{"compound": "monoclinic C3BrN", "space_group": "P21/m", "method": "r2SCAN", "hole eff. mass (directional harmonic avg.) [m₀]": 1.679}
{"compound": "rhombohedral Al6PAs5", "space_group": "R3", "method": "HSE06", "computed direct band gap [eV]": 2.650, "median optical transition energy [eV]": 5.440}
{"compound": "In5N2P2Sb", "space_group": "R3m", "system": "at 3 GPa", "method": "HSE06", "computed electronic band gap [eV]": 0.00}
{"compound": "cubic MnZnGa4O8", "space_group": "F-43m", "system": "-1% biaxial strain in the (111) plane", "method": "r2SCAN", "total magnetic moment per atom [μB/atom]": 0.36}
{"compound": "MnFeCoNi", "space_group": "I-4m2", "system": "at 12 GPa", "method": "PBEsol", "total magnetic moment per atom [μB/atom]": 0.92, "measured": "MnFeCoNi (fcc, Fm-3m) at ambient pressure: saturation moment per atom 0.19 μB (as-cast, not at 0 K)"}
{"compound": "Sr2ZrPbO6", "space_group": "Pmma", "method": "r2SCAN", "relative energy E_rel (reference: C2/m ordering) [meV atom⁻¹]": 2.016}
{"compound": "tetragonal Nb4Ru2NiAl9", "space_group": "P4mm", "method": "r2SCAN", "formation energy [eV/atom]": -0.35}
{"compound": "cubic SrPbGe2O6", "space_group": "Fm-3m", "system": "+1.5% uniaxial strain along [111]", "method": "r2SCAN", "energy relative to the unstrained structure [meV atom⁻¹]": 2.810, "stress along the uniaxial loading direction (positive for tension) [GPa]": 5.351}
{"compound": "Ta2Ir2Al", "space_group": "P4/mbm", "system": "on the lattice of Ta2Co2Al", "method": "r2SCAN", "computed electronic band gap [eV]": 0.00}
{"compound": "monoclinic Mg2MnCl6", "space_group": "C2/m", "system": "spins alternating (010) planes", "method": "LDA", "total magnetic moment per atom [μB/atom]": 0.00}
{"compound": "tetragonal Mn2GeSe4", "space_group": "I-42m", "method": "PBEsol", "polycrystalline transverse sound velocity [km/s]": 1.672, "Θ_D (elastic) [K]": 192.9}
{"compound": "orthorhombic yttrium orthotantalate (YTaO4)", "space_group": "Cmc21", "system": "+3% uniaxial strain along [001]", "method": "r2SCAN", "volume per atom [Å³ per atom]": 13.3, "measured": "unstrained YTaO4 (P2/c): volume 12.25 Å³/atom (diffraction)"}
{"compound": "tetragonal YFe2Ge2", "space_group": "I4/mmm", "method": "PBEsol+DMFT", "max. long-lived d moment (PM state) [Bohr magnetons]": 0.618, "largest instantaneous d-shell moment m_inst [Bohr magnetons]": 1.834, "quasiparticle mass enhancement": 1.683}
{"compound": "tetragonal Au4CuAg4", "space_group": "I-42m", "system": "on the lattice of Au4CuIn4", "method": "HSEsol", "computed electronic band gap [eV]": 0.00}
{"compound": "tetragonal NpIr2Ge2", "space_group": "I4/mmm", "method": "SevenNet-l3i5 (machine-learned potential)", "remark": "without LO-TO splitting", "highest Γ-point phonon frequency [cm⁻¹]": 292}
{"compound": "Ag3AsSe3", "space_group": "R3c", "system": "+1.5% biaxial strain in the (0001) plane", "method": "PBEsol", "hole eff. mass (directional harmonic avg.) [m₀]": 0.344, "energy relative to the unstrained structure [meV atom⁻¹]": 1.718, "mean in-plane stress (negative in compression) [GPa]": 0.909}
{"compound": "Ta3Nb4Co6", "space_group": "R-3m", "method": "optB86b-vdW", "electronic DOS in a window of about ±0.4 eV centered on the Fermi energy [states/eV per atom]": 1.054}
{"compound": "Ca2PtNi3P4", "space_group": "P-4m2", "method": "HSE06", "computed electronic band gap [eV]": 0.00}
{"compound": "rhombohedral MgCoNi3O8", "space_group": "R-3m", "method": "HISS", "computed electronic band gap [eV]": 0.00}
{"compound": "Cr3Fe2Pt", "space_group": "P3m1", "method": "MACE-MPA-0 (machine-learned potential)", "remark": "without LO-TO splitting", "highest Γ-point phonon frequency [cm⁻¹]": 192}
{"compound": "Pt3TeSe3S2", "space_group": "Cm", "method": "PBEsol", "shortest Pt–neighbor distance in the first coordination shell [angstrom]": 2.393, "longest Pt–neighbour distance in the first coordination sphere [angstrom]": 2.650}
{"compound": "rhombohedral Lu2VNiO6", "space_group": "R-3", "system": "on the lattice of La2VNiO6", "method": "HSE06", "total magnetic moment per atom [μB/atom]": 0.30}
{"compound": "La6CoSn2", "space_group": "P-62m", "system": "-1.5% biaxial strain in the (0001) plane", "method": "HSE06", "electronic DOS in a window of about ±0.2 eV centered on the Fermi energy [states/eV per atom]": 0.981, "energy relative to the unstrained structure [meV atom⁻¹]": 2.825, "mean in-plane stress (negative in compression) [GPa]": -1.142}
{"compound": "tetragonal VRhPtPd", "space_group": "P4mm", "method": "r2SCAN", "electronic DOS in a window of about ±0.4 eV centered on the Fermi energy [states/eV per atom]": 0.908}